PBE run on orthorhombic La3BaO4N in Cmc2_1, orthorhombic finished: cell volume per atom = 18.8 Å^3/atom
r2SCAN run on HgCdO2 in C2/m finished: cell volume per atom = 16.1 Å^3/atom [expt.: volume 15.04 Å³/atom (diffraction)]
r2SCANh run on cubic Al2CaO4 in Fd-3m, cubic finished: cell volume per atom = 10.7 Å^3/atom [expt.: Al2CaO4 (P21/c): volume 12.73 Å³/atom (diffraction)]
r2SCAN+U run on trigonal TcMnSr2O6 in P-3m1, trigonal finished: cell volume per atom = 12.4 Å^3/atom
r2SCAN run on trigonal SrGeTeO6 in P312, trigonal finished: cell volume per atom = 13.5 Å^3/atom [expt.: volume 13.34 Å³/atom (diffraction)]
PBE run on hexagonal AgBaP in P6_3/mmc, hexagonal finished: cell volume per atom = 26.5 Å^3/atom [expt.: volume 25.76 Å³/atom (diffraction)]
r2SCAN run on tetragonal PtRhLaGeSi in P4/nmm, tetragonal finished: cell volume per atom = 18.5 Å^3/atom
PBE run on tetragonal HfCu2K2S4 in P4_2/mcm, tetragonal finished: cell volume per atom = 23.8 Å^3/atom
PBE run on triclinic AlGa2S3Cl3 in P1, triclinic finished: cell volume per atom = 28.9 Å^3/atom
r2SCAN run on tetragonal MoCuKS4 in I-4, tetragonal finished: cell volume per atom = 25.0 Å^3/atom
r2SCAN+rVV10 run on rhombohedral SrClF in R-3m, rhombohedral finished: cell volume per atom = 23.1 Å^3/atom [expt.: SrClF (P4/nmm): volume 19.74 Å³/atom (diffraction)]
r2SCAN+rVV10 run on tetragonal TlRbGeTe4 in I-4, tetragonal finished: cell volume per atom = 38.6 Å^3/atom